orthorhombic C12H4N4S3 in Pna21, No. 33
functional: r2SCAN+D3(BJ)
volume per atom: 12.2 Å^3/atom
expt.: volume 12.41 Å³/atom (173 K, diffraction)

tetragonal TlMoOF2 in P4/mmm, No. 123
functional: DFT-LDA
remark: doubtful
largest atomic spin magnetic moment: 0.000 μ_B

tetragonal lithium orthoantimonate (Li3SbO4) in I4/mmm, No. 139
functional: HSE
effective mass of electrons: 0.60 m_0

tetragonal MoCrPt6 intermetallic in P4/mmm, No. 123, ε_biax = +3% in the (100) plane
functional: r²SCAN
average DOS within approximately ±0.2 eV of the Fermi level: 0.750 states/eV per atom
spin polarization around the Fermi energy: 42.97 %
largest atomic spin magnetic moment: 3.581 μ_B
elastic strain energy: 23.96 meV atom⁻¹
average in-plane stress (tensile positive): 7.938 GPa

trigonal HgSb2 (mercury antimonide) in P-3m1, No. 164
functional: r²SCAN
volume per atom: 29.9 Å^3/atom

Hf4BO3 in Pm-3m
functional: SevenNet-0 (machine-learned potential)
volume per atom: 12.6 Å^3/atom

monoclinic ordered SnSe0.25S0.75 in Pm, No. 6
functional: rev-vdW-DF2
relative energy taking the Cm atomic ordering with 50% unlike-species pairs as zero: -1.393 meV atom⁻¹

NbPt4S6Se4 in P3m1, +1.6% uniaxial strain along [11-20]
functional: rev-vdW-DF2
volume per atom: 19.7 Å^3/atom

trigonal FeCo4Pd intermetallic in P3m1, No. 156
functional: GGA-PBEsol
a-axis length: 2.536 Å
cell length c: 12.23 Å
density ρ: 9.702 g/cm3
average distance from each atom to its closest neighbor: 2.448 Å

trigonal Ga3Se2S in P3m1, No. 156, ε_biax = -1.5% in the (0001) plane
functional: DD-RSH-CAM
calculated minimum direct band gap: 2.619 eV

Ba2Ag3Se2S2 in I4/mmm
functional: GGA-PBEsol
calculated band-gap energy: 0.00 eV

trigonal Ga3B2SbN3As3 in P31m, No. 157
functional: GGA-PBEsol
calculated band-gap energy: 0.00 eV

Pd2AgSn6 in C2/m
functional: SCAN+rVV10
average DOS within approximately ±0.2 eV of the Fermi level: 0.363 states/eV per atom

C7H9NO2S in P1
functional: r2SCAN+D3(BJ)
remark: doubtful: the cell isn't fully relaxed
orientationally averaged effective hole mass (harmonic average): 4.067 m_0

monoclinic Zr4C2NO in P2/m, No. 10
functional: HSE
average DOS within approximately ±0.4 eV of the Fermi level: 0.232 states/eV per atom

orthorhombic BaPbTi2O6 (barium lead titanium oxide) in Amm2, No. 38
functional: GGA-PBEsol
remark: doubtful
orientationally averaged effective hole mass (harmonic average): 0.921 m_0

trigonal ordered Sc0.5Ga0.5N in P3m1, No. 156, at p = 3 GPa
functional: GLLB-SC
effective mass of electrons: 0.24 m_0

trigonal Mg2Hg3ZnS6 (magnesium mercury zinc sulfide) in P3m1, No. 156
functional: r²SCAN
volume per atom: 23.9 Å^3/atom

trigonal Ga2B6N5P3 in P3m1, No. 156
functional: GGA-PBEsol
volume per atom: 9.4 Å^3/atom

tetragonal SrLaRu2Ge2 (strontium lanthanum ruthenium germanide) in P4mm, No. 99
functional: PET-OMAD-S (machine-learned potential)
volume per atom: 21.9 Å^3/atom

tetragonal Na2H4InO4F in P4/nmm, No. 129
functional: GW (G0W0@r2SCAN)
calculated minimum direct band gap: 6.308 eV

hexagonal MnCrP2 (manganese chromium phosphide) in P63/mmc, No. 194
functional: PET-OMat-S (machine-learned potential)
bulk modulus: 154 GPa

rhombohedral MgLa2CrO6 (magnesium lanthanum chromium oxide) in R-3, No. 148, ε_biax = +1.6% in the (0001) plane
functional: r²SCAN
net magnetization: 0.20 μ_B/atom

Y4HfAu5 in P4/mmm
functional: MACE-MPA-0 (machine-learned potential)
bulk modulus: 89 GPa

FeCoMn2 in Pmmm, on the lattice of FeCoPt2
functional: GGA-PBEsol
remark: doubtful
spin polarization around the Fermi energy: -11.09 %
largest atomic spin magnetic moment: 3.061 μ_B

orthorhombic HfNb2MoAs4 (hafnium niobium molybdenum arsenide) in Pmm2, No. 25
functional: PET-OMAD-S (machine-learned potential)
bulk modulus: 153 GPa

tetragonal Au8In intermetallic in I4/mmm, No. 139, constrained to the Pd8In lattice
functional: r²SCAN
remark: doubtful
average DOS within approximately ±0.2 eV of the Fermi level: 0.278 states/eV per atom

tetragonal NaFe2Sb2 (sodium iron antimonide) in I4/mmm, No. 139
functional: PET-OMat-S (machine-learned potential)
remark: without LO-TO splitting
highest Γ-point phonon frequency: 240 cm⁻¹

trigonal Fe2Sn intermetallic in P-3m1, No. 164, opposite spins on successive (11-20) layers
functional: GGA-PBEsol
calculated band-gap energy: 0.00 eV

orthorhombic K2SnAs2 (potassium tin arsenide) in Ibam, No. 72, under uniaxial strain of +0.8% in the [010] direction
functional: GGA-PBEsol
orientationally averaged effective hole mass (harmonic average): 1.261 m_0
elastic strain energy: 0.143 meV atom⁻¹
uniaxial stress (tension positive): 0.178 GPa

orthorhombic barium dititanate (BaTi2O5) in Pnma, No. 62, under uniaxial strain of -0.8% in the [010] direction
functional: rigid-ion Morse (force field)
volume per atom: 13.8 Å^3/atom
expt.: unstrained BaTi2O5 (C2): volume 12.70 Å³/atom (293 K, diffraction)

α-nickel molybdate in C2/m, No. 12
functional: r²SCAN
calculated band-gap energy: 2.31 eV
expt.: optical gap 2.81 eV (powder, UV-Vis diffuse reflectance)